Computed values

YCuPb5 in P4/mmm; PET-OMat-S (machine-learned potential); bulk elastic modulus: 46 GPa
PbCd5Te5S in R3; DFT (r2SCAN); bulk elastic modulus: 36 GPa
Ti3MoSi2 in Fmm2; DFT-PBEsol; bulk elastic modulus: 175 GPa
RbRhSe2 in R-3m; MACE-MPA-0 (machine-learned potential); bulk elastic modulus: 48 GPa
ordered In0.875Al0.125Sb in R3m; DFT-PBEsol; bulk elastic modulus: 44 GPa
TaPt6Al in P4/mmm; hybrid DFT (HSE06); bulk elastic modulus: 263 GPa
SrZrRh2 in P4/mmm; DFT-PBEsol; bulk elastic modulus: 102 GPa
Ca5Ga in P4/mmm; MACE-MPA-0 (machine-learned potential); bulk elastic modulus: 20 GPa
RuGe2 in I4/mcm; PET-OMat-S (machine-learned potential); bulk elastic modulus: 140 GPa
magnesium sulphate in F-43m; DFT-PBEsol; bulk elastic modulus: 67 GPa; vs expt.: MgSO4 (Cmcm): bulk modulus 64.11 GPa (neutron powder diffraction to 6.4 GPa at room temperature)
KSr2NSe in P4/mmm; DFT-PBEsol; bulk elastic modulus: 40 GPa
ordered GeSe0.75S0.25 in Cm; DFT (r2SCAN); bulk elastic modulus: 15 GPa
Pd3PtNi4Ge2Si2 in I4mm; DFT-PBEsol; bulk elastic modulus: 203 GPa
ordered InP0.5Sb0.5 in C2/m; DFT (LDA); bulk elastic modulus: 70 GPa
Ba3Ga2O6 in I4/mmm; MACE-MPA-0 (machine-learned potential); bulk elastic modulus: 95 GPa
IrPtNiAl3 in P4mm; MACE-MPA-0 (machine-learned potential); bulk elastic modulus: 207 GPa